Li5Lu5Mg2O12 [I-4m2] (ion: Mn2+) was studied in a hybrid's calculation of manganese's light (HSE06 ΔSCF on r²SCAN+U's structure, scaled to measurement), where its energy of Mn²⁺'s emission equals 1.82 eV. Within r²SCAN+rVV10, Rb3Mg2HgBi3 [Cmme] is found to have a bulk modulus of 22 GPa. Within r²SCAN+rVV10, Cs5CuN2 [Cmcm] is found to have an energy of formation of 0.18 eV/atom. Y2FeBr2 [R-3m] (non-spin-polarized) was studied in r²SCAN+rVV10, where its volume equals 25.5 Å³/atom. Within r²SCAN, ZrTiAg [I4mm] is found to have an energy of formation of -0.05 eV/atom. Y2BiO2 [I4/mmm] was studied in r²SCAN, where its energy of formation equals -2.94 eV/atom. Within r²SCAN, Na2CrN2 [Ibam] is found to have a density of 3.17 g/cm³, an energy above competing phases of 31 meV/atom and a cohesive energy of 3.51 eV/atom. Within r²SCAN, Cs4BS2I3 [P-62m] is found to have a volume of 48.0 Å³/atom. BeAlBS4 [Pnma] was studied in r²SCANh, where its volume equals 16.4 Å³/atom. Within r²SCAN+rVV10, Tl2Sn2Te3 [I213] is found to have an energy of formation of -0.26 eV/atom. KLu2AuO4 [P-6m2] was studied in r²SCAN+rVV10, where its energy of formation equals -2.76 eV/atom. LiFeVO4 [Cmcm] was studied in r²SCAN, where its largest atomic moment equals 3.34 μB, its magnetisation equals 0.00 T and its lead of parallel spins over the best other order equals -9 meV per magnetic atom. Within r²SCAN, Fe4IrAl8 [I4/mmm] is found to have a density of 6.43 g/cm³, an energy above competing phases of 31 meV/atom, a cohesive energy of 4.57 eV/atom and a states at Fermi level of 0.15 per eV per atom. KNaCoO3 [I4mm] was studied in r²SCAN+U, where its volume equals 13.7 Å³/atom. Within r²SCAN, Ca4Ni2CuC5 [C2/m] is found to have a density of 3.52 g/cm³, a cohesive energy of 5.20 eV/atom and a states at Fermi level of 0.18 per eV per atom. CaLu2O4 [Fd-3m] was studied in PBEsol, fully quasi-harmonic, where its mean linear thermal expansion at 300 K in the full quasi-harmonic approximation by PBEsol equals 6.9 10⁻⁶/K.